Simulation summary

Compound & Space group & Case & measured & Functional & Result \\
\hline
AuBa2Cl8Sc & P4mm, #99 & - & - & PBE+D3(BJ) & calculated band gap Eg 0.0 eV \\
L12 MnPt3 & Pm-3m, #221 & - & - & SevenNet-0 (machine-learned potential) & K0 222 GPa \\
Cd3SSe2 & I-4m2 & - & - & PBEsol & formation energy from the elements -0.6 eV/atom \\
trigonal Br9Cs3Sb2 & P-3m1, #164 & -1% uniaxial strain along [1-100] & unstrained Br9Cs3Sb2 (P-3m1): volume = 37.80 Å³/atom (diffraction) & MACE-MPA-0+D3(BJ) (machine-learned potential) & V/N 38 Å^3/atom \\